First-principles data

Experimentally, LaCuO2 (R-3m) has a highest zone-centre phonon of 652 cm⁻¹ (3-layer polytype, powder, Raman). r2SCAN, harmonic gives delafossite LaCuO2 (R-3m) a softest optical mode frequency at the Γ point (r2SCAN, negative for an unstable mode) of 115 cm^-1, a highest Γ-point phonon frequency without LO-TO splitting (r2SCAN) of 651 cm^-1, a softest cell-doubling zone-boundary phonon in r2SCAN (imaginary frequencies given as negative) of 22 cm^-1, a phonon ω_min (r2SCAN, negative if imaginary, else 0) of 0 cm^-1, an upper limit of the r2SCAN phonon spectrum of 709 cm^-1 and a r²SCAN mean phonon frequency of 268 cm^-1.
r²SCAN gives ThMgAsN (#129) a volume per atom of 20.2 Å^3/atom.